| compound | space group | case | functional | result | expt. |
|---|---|---|---|---|---|
| RbFeMo2O8 | P-3m1 | - | DFT (LDA) | spin magnetic moment μS on the iron atom 0.81 Bohr magnetons | RbFeMo2O8 (P-3): ordered moment 3.9 μB (for Fe) |
| Y4CoAu3 | P4/mmm | - | r2SCAN + SOC | magneto-crystalline anisotropy energy density K_MCA 0.96 MJ/m³; anisotropy energy E_ani 1.1 meV per magnetic atom | - |
| Ca3AuIn3Sn2 | P-62m | 197Au Mössbauer spectrum | DFT-r2SCAN | Au quadrupole splitting -0.16 mm/s; EFG Vzz (Au) -1.49 ×10²¹ V/m²; ηQ(Au) 0.00 | - |
| stannite-type CuZn2InSe4 | - | - | HSE06 + SOC | intrinsic Seebeck coefficient at 900 K -542 uV/K | - |
| GaSb(100)/CuInTe2(001) interface, lattice match 2 | - | - | r2SCAN+rVV10 | work of separation per unit interface area 1.41 J m⁻²; interfacial dipole shift 0.14 eV | - |
| Sc2AuAlC | P4/mmm | - | DFT-r2SCAN | Au NQCC (absolute value) 124 MHz; highest Au NQR frequency 61.9 MHz | - |
| Ti3VFe2 | P4/mmm | - | DFT-r2SCAN | EFG Vzz (V) 3.77 ×10²¹ V/m²; ηQ(V) 0.00; V NQCC (absolute value) 4.74 MHz; highest V NQR frequency 1.02 MHz; EFG Vzz (Fe) -1.73 ×10²¹ V/m²; ηQ(Fe) 0.00 | - |
| Mg6IrBi2 | Immm | - | r2SCAN+rVV10 | EFG Vzz (Ir) -22.5 ×10²¹ V/m²; ηQ(Ir) 0.37; Ir NQCC (absolute value) 445 MHz; highest Ir NQR frequency 227 MHz | - |